DFT results

compound & space group & theory & volume per atom [Å³/atom] & experiment \\
\hline
NaNb4O10 & Cmmm & r²SCAN & 13.1 & - \\
CuMnRhO4 & Imma & r²SCAN & 10.5 & - \\
KHg2In & Fm-3m & r²SCAN & 28.1 & - \\
CsSbSe$_{3}$ & P$\bar{1}$, no. 2 & optB86b-vdW & 34.1 & - \\
CaSbF$_{7}$ & P4$_{2}$/m, no. 84 & r²SCAN & 21.4 & - \\
SrAl$_{2}$O$_{4}$ & Pnma, no. 62 & r²SCAN & 10.2 & SrAl2O4 (P21): volume 13.71 Å³/atom (diffraction) \\
AgAuP$_{2}$O$_{6}$ & Cm, no. 8 & PBE & 27.7 & - \\
Ba$_{2}$CaReO$_{6}$ & Fm$\bar{3}$m, no. 225 & r²SCAN & 14.7 & volume 14.66 Å³/atom (diffraction) \\